Computed values

Crystal  Space group  System  measured  Method  Remark  Result
Ti₃W₂C₄N  R-3m, no. 166  -  -  r2SCAN  -  bulk modulus B 324 GPa
BaB38N38  P-1  -  -  r2SCAN+rVV10  -  mass density 2.01 g cm⁻³; energy above the convex hull of competing phases 48 meV/atom; cohesive energy E_c 6.85 eV/atom
K₅La₄HO₈  P-1, no. 2  (11-1) face  -  r2SCAN  -  surface formation energy 0.81 J m⁻²
Zr₃MoSi₄O₁₆  Pmm2, no. 25  -  -  r2SCAN  the magnetic order is undecided  largest site-resolved magnetic moment 1.20 μB; volume magnetization μ_0M 0.09 T; energy of the lowest non-ferromagnetic order relative to the ferromagnetic state -4 meV per magnetic atom
NiGaGe  Cmce, no. 64  -  -  r2SCAN  -  ΔH_f -0.24 eV/atom
Pr₂SeS₂  Pnma, no. 62  -  -  HSE06  4f levels left out  computed bandgap 1.23 eV
Ag₅Bi₄Se₄S₅  I4/mmm, no. 139  (101) face  -  r2SCAN+rVV10  -  surface formation energy 0.54 J m⁻²
Ti₂C  I4₁/amd, no. 141  (101) face  -  r2SCAN  -  surface formation energy 2.31 J m⁻²
AgHg₂AlTe₄  I-42m, no. 121  -  -  r2SCAN  -  bulk modulus B 43 GPa
Ca3Ga3SbSi2O14  P321  (10-10) surface  -  r2SCAN  -  surface formation energy 1.06 J m⁻²
Ba₇BiCu₄Ir₄O₂₄  P1, no. 1  -  -  r2SCAN+U  -  bulk modulus B 115 GPa
half-Heusler VNiSb  -  -  -  r2SCAN  -  volume 16.8 Å³/atom
Na₄CaWN₄  Cm, no. 8  -  -  r2SCAN  -  shear modulus μ 25 GPa; E 65 GPa
La₁₇GdCu₆O₃₆  Cm, no. 8  -  -  r2SCAN+U  -  shear modulus μ 52 GPa; E 137 GPa
K3TaNb2O9  Cmm2  -  -  r2SCAN  -  net magnetization 0.00 μ_B/atom
SiC  Pmn21  -  SiC (6H, P63mc): band gap 3.0 eV (indirect)  r2SCAN  -  computed bandgap 2.63 eV
CuBe₃AlO₅  P6₃mc, no. 186  -  -  PBEsol  -  net magnetization 0.00 μ_B/atom
SrLaAlGeN4  I-4  -  -  an estimate of Ce³⁺'s light (PBEsol ΔSCF and a learned potential's force constants)  -  predicted Stokes shift ΔS of the Ce³⁺ activator 0.18 eV; estimated spectral width of each of the two luminescence bands of trivalent cerium at 300 K 171 meV
Cu2NiSn  Pmn21  -  -  HSE06  -  computed bandgap 0.00 eV
Ca₄Cd₃ZnHf₈O₂₄  Pm, no. 6  -  -  r2SCAN  -  mass density 7.87 g cm⁻³; energy above the convex hull of competing phases 16 meV/atom; cohesive energy E_c 6.52 eV/atom
BaLaF₅  C2/c, no. 15  -  -  r2SCAN+U  -  volume 16.5 Å³/atom
BeGaAl2GeN5  C2221  (051) surface  -  r2SCAN  -  surface formation energy 2.36 J m⁻²
NiAs-type TiSb  -  -  formation enthalpy -140.6 kJ/mol (combustion calorimetry)  r2SCAN+rVV10  -  ΔH_f -0.58 eV/atom
Hf₁₀C₉  P-1, no. 2  -  -  r2SCAN  -  mass density 12.57 g cm⁻³; energy above the convex hull of competing phases 3 meV/atom; cohesive energy E_c 8.01 eV/atom; total density of states (TDOS) at E_F 0.23 per eV per atom